When P_Sb in Au₇AgIn₂Sb₂ (I4/mmm) (1 in 4) is calculated with PBEsol, the ΔE_sub is 0.88 eV.

We ran LDA on Cd_Mg (site 1 of 2) in Mg₃Pt₁₂Ge (P4/mmm) (1 in 6) and found that its density of states within about 0.4 eV of the Fermi energy is 0.713 states/eV per atom.

We ran r2SCAN on the (010) surface of Hf2NbAl (Cmcm) (9.9 Å film) and found that its surface energy γ is 2.18 J m⁻².

When the (1 1 1) face of antifluorite K₂Po (9.6 Å film) is calculated with r2SCAN, the surface energy γ is 0.15 J m⁻².

We ran HSEsol on SrIrSi (P213) and found that its computed electronic band gap is 0.00 eV.

We ran LDA on the (1 0 0) face of Pu₂Rh₂In (P4/mbm) (11.1 Å film) and found that its surface energy γ is 1.67 J m⁻².

We ran rVV10 on a sheet of Nb2CSTe (P3m1) (3 layers) and found that its cleavage energy E_cl is 0.63 J m⁻².

We ran PBEsol on P_Se in Ga₂Se₂Te (I4₁md) (1 in 12) and found that its ΔE_sub is 1.57 eV.

When Sr_K (next to 3 Bi and 6 K) in RbK₂Bi (P6̄m2) (1 in 12) is calculated with r2SCAN, the ΔE_sub is -0.24 eV.

When the (1 0 0) face of BaAu₂AgGa (I4̄m2) (8.9 Å film) is calculated with PBEsol, the work function is 3.57 eV.

We ran HSE06 on the (112̄0) face of Zn₄SSe₃ (P3m1) (7.9 Å film) and found that its computed smallest valence-to-conduction band gap at the same k-point is 3.286 eV.

When the (0 0 1) face of CsAuSe₂S (C2/c) (14.1 Å film) is calculated with optB88-vdW (remark: doubtful: it includes the strain energy of another functional's geometry), the surface energy γ is 0.22 J m⁻².

We ran PBEsol on A15 V3Ir (Pm-3n) and found that its density of states within about 0.4 eV of the Fermi energy is 0.829 states/eV per atom.

We ran evGW0@r²SCAN on In₃GaTeSe₂S (P2/m) and found that its computed electronic band gap is 1.41 eV.

When neutral Si_Ge (site 2 of 4) in SnGe₆Si (Amm2) (32-atom cell, from the pure elements) is calculated with r2SCAN, the ΔE_f is 0.06 eV.

When Cl_S (next to 2 Hf and 1 V) in Hf₂ZrVS₈ (P2/m) (1 in 16) is calculated with r²SCAN+D3(BJ) (remark: doubtful), the ΔE_sub is -1.22 eV.

When Ti₂GaSn₃ (Pm) is calculated with LDA, the density of states within about 0.4 eV of the Fermi energy is 0.467 states/eV per atom.

We ran vdW-DF3-opt2 on the (1 0 0) face of Ba₂CdBi₂ (Cmc2₁) (10.0 Å film) (remark: doubtful: it includes the strain energy of another functional's geometry) and found that its surface energy γ is 0.68 J m⁻².

When MnPd₂Sn (Fm3̄m) is calculated with PBEsol, the computed electronic band gap is 0.00 eV.

We ran r²SCAN+D3(BJ) on an atomically thin sheet of Hf₂SSe₃ (Pmn2₁) (2 layers) (remark: doubtful) and found that its ionization potential is 5.91 eV.

When an atomically thin sheet of TlCuSe (P4/nmm) (2 layers) is calculated with LDA, the EA is 3.19 eV.

We ran r²SCAN+D3(BJ) on a sheet of TaTe5 (Cmcm) (2 layers) and found that its cleavage energy E_cl is 0.35 J m⁻².

When neutral Ni_Co (next to 2 Co, 4 Fe, 4 Ni and 2 Pt) in Fe₂Co₂PtNi₃ (Pmm2) (32-atom cell, from the pure elements) is calculated with r²SCAN+rVV10 (remark: doubtful: it includes the strain energy of another functional's geometry), the ΔE_f is -0.05 eV.

When the (1 0 0) face of Pt₂Ni (I4/mmm) (6.8 Å film) is calculated with r2SCAN, the magnetic moment is 0.63 Bohr magnetons per atom.

We ran EAM (force field) on Pd₄Fe₇PtCo₄Ni₄ (I4mm) and found that its Voigt–Reuss–Hill shear modulus is 51.24 GPa, its Young's modulus E in the Hill approximation is 139.9 GPa, its highest Γ-point phonon frequency of the simulation cell is 318.2 1/cm, its E_mix (ref. PdFe₂CoNi and PdPt₂CoNi, both P4mm) is -7.047 meV/atom, its VRH Poisson's ratio is 0.365 and its polycrystalline longitudinal sound velocity is 4.876 km s⁻¹.

We ran MACE-MPA-0 (machine-learned potential) on neutral Pb_K in K₂CuPbN₆O₁₂ (Fmmm) (44-atom cell, from the pure elements) and found that its ΔE_f is 2.22 eV.

When Bi₈Se₅Cl (R3m) (middle pair) is calculated with LDA (remark: doubtful: it includes the strain energy of another functional's geometry), the E(pair) − E(isolated defects) is 0.412 eV.

When the (010) surface of YRh2Bi2 (Pmmn) (9.5 Å film) is calculated with rev-vdW-DF2, the work function is 3.84 eV.

When the (0001) face of ScPd₂In₂ (P3̄m1) (16.4 Å film) is calculated with r2SCAN, the density of states within about 0.2 eV of the Fermi energy is 0.390 states/eV per atom.

Experiment gives bulk MgBi2O6 (P42/mnm) a band gap of 1.8 eV (powder, optical band gap). We ran HSE06 on the (0 0 1) face of trirutile-type MgBi₂O₆ (9.8 Å film) and found that its computed smallest valence-to-conduction band gap at the same k-point is 1.930 eV.

When a vanadium-for-Sb substitution in permingeatite (Cu₃SbSe₄) (1 in 4) is calculated with r2SCAN, the a-axis lattice constant is 5.630 Å, the unit-cell edge length c is 11.17 Å, the mean distance between the dopant and its 4 nearest neighbours is 2.338 Å and the change in average atomic volume is -2.310 %.

When the (0 0 1) face of K2NiF4-type K₂CoF₄ (13.0 Å film) is calculated with PET-OMat-S (machine-learned potential), the surface energy γ is 0.19 J m⁻².